HgTe (P63/mmc) | r2SCAN meta-GGA | mean magnitude of the group velocity on the Fermi surface 3.510 10⁵ m/s
SrAgAs (P63/mmc), +2.4% uniaxial strain along [1-100] | DFT (PBE) | volume 26.1 Å³/atom; vs lab value: unstrained SrAgAs (P63/mmc): volume = 24.55 Å³/atom (diffraction)
W$_2$SiC (P4/mmm), using the Ta$_2$SiC cell parameters | PET-OMAD-S (machine-learned potential) | G$_H$ 50.21 GPa | VRH Young's modulus 138.6 GPa | C$_{11}$ 253.7 GPa | C$_{12}$ 211.7 GPa | C$_{13}$ 111.2 GPa | C$_{33}$ 354.4 GPa
CaCoNiAs$_2$ (I$\bar{4}$m2) | RPBE | magnetic moment per atom 0.20 Bohr magnetons per atom
SnGeSi2O8 (Cmm2) | SevenNet-0+D3(BJ) (machine-learned potential) | volume 9.4 Å³/atom
rock-salt HfN | DFT-LDA | average DOS within approximately ±0.2 eV of the Fermi level 0.312 states/eV per atom | mean magnitude of the group velocity on the Fermi surface 10.72 10⁵ m/s
Sr$_5$Rh$_{10}$Ni$_4$B$_{10}$ (Fmmm) | DFT (PBE) | magnetic moment per atom 0.00 Bohr magnetons per atom
InTiO$_3$ (Pm$\bar{3}$m), using the LaTiO$_3$ cell parameters | DFT (PBE) | average DOS within approximately ±0.2 eV of the Fermi level 0.286 states/eV per atom